First-principles data

PBE+D3(BJ) run on ReMo2WS8 (P3m1, No. 156), +2.25% biaxial (0001) strain at constant perpendicular cell length finished: net magnetic moment μ = 0.04 μ_B/atom
HSE06 hybrid DFT run on SnGeSeTe (P4mm, No. 99) (remark: doubtful: the step to a band edge, which was taken from another method's bands, may not hold here) finished: calculated lowest direct band-gap energy E_dir = 0.279 eV
MACE-MPA-0 (machine-learned potential) run on HfSn2SiO8 (Cmm2, No. 35) (remark: without LO-TO splitting) finished: highest-frequency Γ mode without LO–TO splitting = 789 cm^-1
GGA-PBEsol run on AlGaSc2N4 (Imm2, No. 44), [010] axis strained by +1.5%, remaining dimensions unchanged finished: ⟨dNN⟩ = 2.081 angstrom, minimum first-shell coordination distance d_min of Sc = 2.092 angstrom, longest center-to-vertex distance in the Sc coordination polyhedron = 2.286 angstrom
GGA-PBEsol run on Ti2NbO6 (C222, No. 21) finished: D_calc = 2.505 g/cm3, ⟨dNN⟩ = 1.836 angstrom, cell parameter a = 5.785 angstrom, b = 10.14 angstrom, lattice parameter c = 6.434 angstrom, ⟨dNN⟩ (Nb site, 4-fold coordination) = 1.859 angstrom
rev-vdW-DF2 run on WMnP2Br2 (P-6m2) finished: net magnetic moment μ = 0.81 μ_B/atom
SevenNet-l3i5 (machine-learned potential) run on SnO2 (Fd-3m) finished: cell volume per atom = 29.8 Å3/atom [observed: SnO2 (P42/mnm): volume = 11.97 Å³/atom (diffraction)]
GW (G₀W₀@LDA) run on ordered MoSe1.5Te0.5 (P3m1, No. 156), +1.2% (0001) biaxial strain finished: calculated band gap Eg = 0.87 eV [observed: MoSe1.5Te0.5 (alloy, P63/mmc): optical gap = 1.42 eV (1 layer, photoluminescence peak)]